Simulation summary

kesterite ZnCu$_2$SiS$_4$ [I$\bar{4}$] by r²SCAN -> V/N 17.9 A^3/atom [expt.: ZnCu2SiS4 (Pmn21): volume = 18.26 Å³/atom (296 K, diffraction)]
Sn$_2$SrTe$_3$ [P$\bar{3}$m1], neutral vacant Sn site, 24-atom supercell by MS1 -> calculated max. energy gap near E$_F$ 1.074 eV, calculated gap between the highest occupied and lowest unoccupied levels 0.062 eV
AgBGeO$_4$ [I$\bar{4}$] by r²SCAN -> calculated max. energy gap near E$_F$ 2.173 eV, calculated gap between the highest occupied and lowest unoccupied levels 2.173 eV
PtRh$_2$V [Ama2] by HSE -> calculated energy gap 0.00 eV
Sc$_6$Sb$_3$AsSe$_2$ [C2/m], neutral Sb-on-Se antisite, 36-atom supercell by r²SCAN -> density of states N(E) averaged over approximately E$_F$ ± 0.4 eV 0.339 states/eV per atom
Ga$_2$S$_3$ [I4$_1$md] by GGA-PBEsol -> compression modulus 30 GPa [expt.: Ga2S3 (Cc): bulk modulus = 49 GPa (powder, high-pressure X-ray diffraction data of Lai et al.)]
Ru$_3$CoNi$_2$Si$_4$ [P2/m] by MACE-MPA-0 (machine-learned potential) (remark: doubtful: the cell and its end members may not have kept one structure) -> formation energy referenced to the Pmma phases of NiCo$_2$Si$_2$ and NiRu$_2$Si$_2$ -0.739 meV per atom
Co4Cu [I4/mmm], neutral Co vacancy (next to 12 Co), 25-atom cell, Cu-rich by PET-OMat-S (machine-learned potential) -> energy of formation 1.89 eV
Bi$_2$S$_3$ [P$\bar{1}$], Ti dopant on a Bi site (site 2 of 3), 1 of 12 replaced by vdW-DF-cx (remark: doubtful: the moment doesn't fit the electron count, so bands are partly filled on this k-mesh) -> total magnetization of the cell 0.836 Bohr magnetons, highest spin moment of any atom 0.666 Bohr magnetons
Al$_{12}$CoFe [Amm2], neutral vacant Al site (next to 9 Al and 2 Co), 28-atom host supercell, chemical potentials taken from the elemental phases by LAK (remark: doubtful: it includes the strain energy of another functional's geometry) -> energy of formation 0.80 eV
Ti3Cu2Ga [P4/mmm], (110) surface, 7.9 Å film by optB86b-vdW -> E$_{vac}$ − E$_F$ 4.11 eV
RuInO4 [P2/c] by MACE-MPA-0 (machine-learned potential) (remark: not the ground state; without LO-TO splitting) -> ω$_{max}$(Γ) 632 cm-1
Mn$_2$CuCrO$_4$F$_4$ [Immm] by r²SCAN -> net magnetization 0.92 μ_B/atom
InAl3P4 [P-4m2], neutral In-on-Al antisite (site 2 of 4), 32-atom cell, from the pure elements by HSE -> energy of formation 0.91 eV
InCuPdHf [F$\bar{4}$3m] by GGA-PBEsol -> formation energy from the elements -0.47 eV/atom
Ge$_2$Si$_5$C [P3m1] by WC -> density of states N(E) averaged over approximately E$_F$ ± 0.4 eV 0.090 states/eV per atom
CaPtGa [P-6m2], (11-20) surface, 10.7 Å film by MS-PBEl -> E$_{vac}$ − E$_F$ 3.50 eV
MnCaCsCl$_6$ [C2] by r²SCAN+rVV10 -> highest spin moment of any atom 3.760 Bohr magnetons
KTe$_3$O$_6$F [R$\bar{3}$], neutral vacant F site, 44-atom host supercell, chemical potentials taken from the elemental phases by HSE -> energy of formation 4.57 eV
RaO, (11-20) film, about 12 Å thick, with Sr for the outermost Ra by HSEsol+SOC -> calculated energy gap 2.43 eV
InAuLaSr [F$\bar{4}$3m], neutral vacant Sr site, 32-atom supercell by r²SCAN -> density of states N(E) averaged over approximately E$_F$ ± 0.4 eV 0.683 states/eV per atom
La2CoPdC [P4/mmm], Ag substituting for Pd, 1 in 6 by r²SCAN -> a 5.329 angstrom, unit-cell parameter c 3.605 angstrom, average distance from the impurity site to the 22 nearest atoms 3.718 angstrom, change in average atomic volume 0.620 %
AgS$_2$(001) [Pa$\bar{3}$], film thickness 9.2 Å by vdW-DF-cx -> γ$_{surf}$ 0.53 J m⁻²
KGeF$_3$ [P2$_1$/m] by GGA-PBEsol -> a 4.591 angstrom, length of lattice vector b 5.588 angstrom, unit-cell parameter c 7.235 angstrom
HfCuMgO$_4$ [Imma] by PBEsol+DMFT -> largest lasting magnetic moment of any d shell in the paramagnetic regime 0.957 Bohr magnetons, largest instantaneous d-shell magnetic moment 0.985 Bohr magnetons
CuPdCa$_2$P$_2$ [P$\bar{6}$m2], Zr dopant on a Ca site, 1 of 18 replaced by r²SCAN+SOC (remark: doubtful: it includes the strain energy of another functional's geometry) -> substitution energy 0.16 eV
W$_4$Cr$_3$CN$_6$ [P3m1], vanadium dopant on a W site (site 3 of 4), doped with 8.33% vanadium by SOGGA (remark: doubtful: the cells may be in different spin or electronic states, so their differences needn't come from the stated change) -> total magnetization of the cell 0.592 Bohr magnetons
In$_3$PtIr$_2$Mg$_3$(10$\bar{1}$0) [P$\bar{6}$2m], film thickness 13.2 Å by GGA-PBEsol -> density of states N(E) averaged over approximately E$_F$ ± 0.2 eV 0.404 states/eV per atom
Sr$_2$ZnNBi(010) [P2$_1$/m], film thickness 8.4 Å by HSE -> calculated lowest direct bandgap 1.204 eV
Al$_6$Cu$_2$IrRu$_3$ [P4/mmm], neutral vacant Ir site, 48-atom supercell by SG4 -> density of states N(E) averaged over approximately E$_F$ ± 0.4 eV 0.486 states/eV per atom
InYSe$_3$(010) [P2$_1$/m], film thickness 8.3 Å by HSE -> calculated energy gap 2.48 eV
MgCaSbI [R$\bar{3}$m], isolated sheet, 1-layer by HSE06+BSE -> binding energy of the first direct exciton 0.463 eV